Crystal  Space group  Case  Theory  Remark  Result  experiment
monoclinic PdCoSi2  P2_1  -2.4% uniaxial strain parallel to [100]  r²SCAN  -  average volume per atom 12.2 A^3/atom  -
NbPBr  P3m1  -  LDA  -  D(E) averaged from about 0.2 eV below to about 0.2 eV above E_F 0.895 states/eV per atom; average Fermi velocity 2.951 10⁵ m/s  -
trigonal HgCdTe2  P3m1  -3% uniaxial strain parallel to [11-20]  GGA-PBEsol  -  E_strain 3.828 meV per atom; uniaxial stress (+ tensile, − compressive) -1.192 GPa  -
rhombohedral AlScO3  R3c  -  r²SCAN+D3(BJ)-ATM  -  calculated VBM–CBM gap 5.27 eV  -
Cs2Pb2Cl3Br3  P4mm  at 2 GPa  GGA-PBEsol  -  average volume per atom 35.3 A^3/atom  -
In2PBi  R3m  -  r²SCAN  -  D(E) averaged from about 0.2 eV below to about 0.2 eV above E_F 0.114 states/eV per atom  -
orthorhombic MgSO4  Cmcm  -1% (001) biaxial strain  HSE06@PBE  -  calculated VBM–CBM gap 7.99 eV  -
orthorhombic Nb3HfO8  Immm  at 12 GPa  r²SCAN  -  first-shell Hf bond distance (max.) 2.066 Å; ΔV/V -4.279 %  -
CeAuSn  P63mc  +1% uniaxial strain along [0001]  PET-OMat-S (machine-learned potential)  -  average volume per atom 25.7 A^3/atom  unstrained CeAuSn (P63mc): volume = 24.89 Å³/atom (diffraction)
tetragonal Co2GdGeSi  I4mm  -  GGA-PBE  -  average volume per atom 15.5 A^3/atom  -
K2TaNbO6  P4/mmm  -  GGA-PBE  -  lattice parameter a 4.025 Å; cell length c 8.051 Å; crystal density 5.703 g/cm^3; mean nearest-neighbour distance 2.178 Å; shortest Nb nearest-neighbour distance 2.013 Å; first-shell Nb bond distance (max.) 2.013 Å  -
orthorhombic Hf2PbCaO6  Pmm2  -  WC  doubtful  hole effective mass (harmonic mean over directions) 2.117 m_e  -